First-principles data

## monoclinic Zr2V2WRe (C2/m)
DFT-PBE results
remark: doubtful: it includes the strain energy of another functional's geometry
formation energy: -0.24 eV per atom

## MnTe (Cmcm)
DFT-PBEsol results
volume: 21.3 Å³ per atom
experiment: MnTe (P63/mmc): volume 25.70 Å³/atom (300 K, diffraction)

## orthorhombic NiWO3F2 (Cmcm)
PBE+U results
magnetic moment: 0.00 μB per atom

## tetragonal AlTaO4 (P-4m2)
DFT-PBE results
remark: without LO-TO splitting
highest zone-center phonon: 748 cm⁻¹

## orthorhombic InAl2SbAs2 (Imm2)
PET-OMat-S (machine-learned potential) results
remark: without LO-TO splitting
highest zone-center phonon: 341 cm⁻¹

## orthorhombic AlOCl (Pmmn), -2% axial strain in the [100] direction
r2SCAN+rVV10 results
calculated band gap: 6.87 eV

## trigonal Sc2Ge2S5 (P-3m1)
PBE+D2 results
volume: 20.4 Å³ per atom

## trigonal Mg4GeSiO8 (P3m1), -1.5% isotropic strain within the (0001) plane
DFT-PBE results
volume: 10.8 Å³ per atom

## rhombohedral Sb, +1.5% axial strain in the [0001] direction
PBE+SOC results
remark: doubtful: the k-mesh, or the interpolation on it, may be too coarse
density of states within about 0.2 eV of the Fermi level: 0.067 states/eV per atom

## orthorhombic Ga3AlB2N6 (Amm2)
HSE06@PBE results
calculated smallest direct gap: 3.301 eV

## orthorhombic Fe2IrPt3Ni2 (Pmmm)
TPSS results
magnetic moment: 1.22 μB per atom

## cubic Ba2YTaO6 (Fm-3m)
WC results
calculated band gap: 3.38 eV
experiment: band gap 4.6 eV (powder, diffuse reflectance)